Simulation summary

Sr4Hf3TiO12 in Im-3m | HSE06 | computed band gap 4.51 eV
CuMg2InS4 in I-42m | HSE06 | computed band gap 2.44 eV
GdMo5O8 in P21/c | HSE06 | computed band gap 0.19 eV
TlTaWO6 in Ima2 | DD-r2SCANH with spin-orbit coupling | computed band gap 5.22 eV
AgPd2Se3 in P-3m1 | HSE06 | computed band gap 0.17 eV
Sr4Sn2Se9 in Pbam | HSE06 | computed band gap 1.58 eV
(NF4)(BF4) in Pbcm | GW (G₀W₀@r2SCAN) | computed band gap 10.84 eV
ZrCoBi in F-43m | HSE06 | computed band gap 1.31 eV
SnS in Pnma | DD-r2SCANH with spin-orbit coupling | computed band gap 0.96 eV; vs expt.: band gap 1.05 eV (alpha-SnS, orthorhombic Pnma)
Ba3AlSb3 in Cmce | G0W0 with spin-orbit coupling | computed band gap 1.08 eV
Ba3SrSn2O6 in P-3m1 | an optimally tuned hybrid with spin-orbit coupling | computed band gap 3.26 eV
Ti3GeO7 in P21/m | r2SCAN | computed band gap 2.10 eV
ScSbTe3 in R3m | r2SCANh | computed band gap 1.20 eV
La3Si2O in C2/c | r2SCAN | computed band gap 0.00 eV
ordered Mg0.8Cd0.2S in I-4m2 | HSE06 | computed band gap 3.74 eV
MoCd7Sn8Sb8As8 in P1 | HSE06 | computed band gap 0.24 eV
NaLaSn in P63/mmc | HSE06 | computed band gap 0.00 eV
MgPtF6 in R-3 | HSE06 | computed band gap 4.73 eV
U3Ni3Sn4 in I-43d | r2SCAN | computed band gap 0.00 eV; vs expt.: band gap 0 eV (a metal, no gap)
IrSe2 in Pnma | r2SCAN | computed band gap 0.24 eV; vs expt.: optical gap 1.0 eV (orthorhombic, polycrystal, p-type, approximate value)
Cu2Ga2TeSe3 in C2 | HSE06 | computed band gap 1.31 eV
ZnGeTeO6 in P312 | HSE06 | computed band gap 3.98 eV
CaY3Au2 in Pmc2_1 | r2SCAN | computed band gap 0.00 eV
Ag3SnTe3 in P2_1/c | r2SCAN | computed band gap 0.33 eV
CsSb2S4 in P-1 | HSE06 | computed band gap 1.92 eV; vs expt.: band gap 2.05 eV (experimental gap quoted from McCarthy and Kanatzidis)
AgAlP2Se6 in C2 | HSE06 | computed band gap 1.99 eV; vs expt.: AgAlP2Se6 (monoclinic): band gap 2.42 eV
CuMg2InSe4 in Cm | r2SCAN | computed band gap 0.23 eV
Ca2CdP2 in Cmc2_1 | DD-r2SCANH with spin-orbit coupling | computed band gap 2.22 eV; vs expt.: optical gap 1.98 eV (at an unstated temperature, by optical measurements)
Hg3OCl4 in P2_13 | r2SCAN | computed band gap 1.93 eV
HoH2Cl in R-3m | HSE06 (remark: 4f levels left out) | computed band gap 2.46 eV
K2Ni(NO3)4 in Cc | HSE06 | computed band gap 4.90 eV
Ir3B2 in Fdd2 | PBEsol | computed band gap 0.00 eV